{"formula": "rock-salt lanthanum monoarsenide", "xc": "PBEsol", "V/N [Å³/atom]": 28.5, "experiment": "volume = 28.72 Å³/atom (diffraction)"}